Within DFT-PBE, CGeSi2 in #160 (-0.75% uniaxial strain along [11-20]) is found to have a cell volume per atom of 15 Å^3/atom.
Within revPBE+D3(BJ), CGe2Si in #115 (+2% biaxial strain in the (001) plane) is found to have a cell volume per atom of 17 Å^3/atom.
C5Si7 in P3m1 (at 1.5 GPa) was studied in GFN1-xTB (tight binding), where its cell volume per atom equals 13 Å^3/atom.
Within r2SCAN+D3(BJ), AlBN2 in #25 is found to have a cell volume per atom of 12 Å^3/atom.
LiOH in Cmcm was studied in PBE+D3, where its cell volume per atom equals 8 Å^3/atom. When LiOH (P4/nmm) is measured, the volume is 9.08 Å³/atom (diffraction).
Within DFT-PBEsol, intermetallic CoCuAl in #74 (at 12 GPa) is found to have a cell volume per atom of 11 Å^3/atom.
ordered Ga0.5Al0.5N in #123 (-0.8% biaxial strain in the (001) plane) was studied in WC, where its cell volume per atom equals 9 Å^3/atom.
Within DFT (r2SCAN), titanium vanadium tungsten silicide (Ti2VWSi8) in #21 is found to have a cell volume per atom of 13 Å^3/atom.
ordered CsSnBr0.5Cl2.5 in #139 was studied in SevenNet-0 (machine-learned potential), where its cell volume per atom equals 37 Å^3/atom.
Within SevenNet-0 (machine-learned potential), BaNi2GeAs in C2/m (-1% uniaxial strain along [010]) is found to have a cell volume per atom of 20 Å^3/atom.
CN2NbW2 in #156 (at 4 GPa) was studied in PET-OMat-S (machine-learned potential), where its cell volume per atom equals 13 Å^3/atom.
Al3IrNbRu4Ti in #38 was studied in DFT-PBEsol, where its cell volume per atom equals 14 Å^3/atom.